DFT results

With LDA, we obtain for I4NaRb2Tl (P2/m) a theoretical energy gap of 3.00 eV. With HSE06, we obtain for AuAlS2 (P2/c) a theoretical energy gap of 1.32 eV. With HSE06, we obtain for PbGaAlSe4 (P4/nbm) an atomic volume of 26.6 A^3/atom. Measurements on AgIn2 (I4/mcm) at ambient pressure find a volume of 22.17 Å³/atom (diffraction). Calculations on φ-AgIn2 (I4/mcm) (at 2 GPa) with HSE06 yield an atomic volume of 21.9 A^3/atom. Calculations on Ni3Si3Ti2Zr (P3m1) (+3% biaxial strain parallel to (0001), zero out-of-plane strain) with HSE06 yield a theoretical minimum vertical band gap of 1.432 eV. Calculations on HfPt2S2Se4 (C2/m) with HSE06+D3(BJ) yield a formation enthalpy of -0.86 eV per atom. With PBEsol, we obtain for Hf2TiN2 (R-3m) (+3.38% shear strain between [0001] and [1-100]) an energy difference ΔE with respect to the unstrained lattice of 4.664 meV atom⁻¹ and a shear stress of 3.164 GPa. With r2SCAN, we obtain for AlGa2In3P6 (C222) a theoretical minimum vertical band gap of 1.630 eV. Calculations on IrNiSb (P4/nmm) with HSE06 yield a formation enthalpy of -0.12 eV per atom. With HSE03, we obtain for AtCaHO (C2/m) a θD from elastic constants of 152.6 K. In the lab, Cu3PS4 (Pmn21) shows a volume of 17.52 Å³/atom (diffraction). With BLYP, we obtain for copper thiophosphate (Cu3PS4) (P-43m) an atomic volume of 19.3 A^3/atom. As measured, AlF3 (R-3c) has a band gap of 11.0 eV (approximate value). With HISS+SOC, we obtain for alpha-AlF3 (R-3c) a theoretical energy gap of 11.92 eV. With r2SCAN, we obtain for CdScS2 (R-3m) (remark: without LO-TO splitting) a highest optical phonon frequency at Γ of 310 1/cm. Calculations on InNi2Sc (Immm) with r²SCAN+rVV10 (remark: doubtful: the average over energy may be far from the value at the Fermi level itself, and can even change the other way) yield a D(E) averaged from about 0.4 eV below to about 0.4 eV above EF of 0.640 states/eV per atom. With HISS+SOC, we obtain for GeLa2Ni3 (P-6m2) a D(E) averaged from about 0.2 eV below to about 0.2 eV above EF of 0.393 states/eV per atom. As measured, CuNbO3 (C2/m) has a = 9.499, b = 8.439, c = 6.768 Å (powder X-ray diffraction, on the paper's own axes). Calculations on CuNbO3 (C2/m) (biaxial ε∥ = +1%, (001) plane) with HSE06 yield a cell parameter a of 9.658 Å, a unit cell dimension b of 8.634 Å, a unit-cell edge length c of 6.849 Å, a calculated density of 4.759 g/cc, a mean NN distance of 1.839 Å and a shortest bond length from Nb to its first coordination sphere of 1.771 Å. With r²SCAN+D3(BJ), we obtain for Ca2SrWO6 (C2/m) a wavenumber of the lowest-lying optical phonon at the Brillouin zone centre (negative if imaginary) of -33.09 1/cm, a mean high-frequency relative permittivity of 3.972 and a zero-frequency electronic refractive index (directional average) of 1.993. Calculations on Al2BaCd3Si2SrZn (P1) with PBEsol yield a speed of sound (longitudinal, polycrystalline) of 4.530 km s⁻¹, an isotropic aggregate VS of 2.727 km s⁻¹ and a θD from elastic constants of 319.0 K. Calculations on Cu3PtRh2 (Pm) with r2SCAN yield a cell parameter a of 3.755 Å, a unit cell dimension b of 3.814 Å, a unit-cell edge length c of 5.760 Å, a calculated density of 12.59 g/cc, a mean NN distance of 2.575 Å and a mean interatomic distance between platinum and its 12 nearest neighbouring atoms of 2.660 Å. With PET-OMat-S (machine-learned potential), we obtain for Fe2NiW (I4/mmm) a wavenumber of the lowest-lying optical phonon at the Brillouin zone centre (negative if imaginary) of 148.7 1/cm. Calculations on CN3TiV3 (Pm-3m) with PBEsol yield a bulk modulus K of 329 GPa. Calculations on In3N2PY6 (C2/m) (at the lattice parameters of Sc6In3PN2) with PBEsol yield a wavenumber of the lowest-lying optical phonon at the Brillouin zone centre (negative if imaginary) of 70.14 1/cm. With r2SCAN, we obtain for In2GaAlAs4 (P-4m2) a formation enthalpy of -0.44 eV per atom. With LAK, we obtain for Cd2HgS4Zn (R3m) a conduction-band effective mass of 0.15 m0.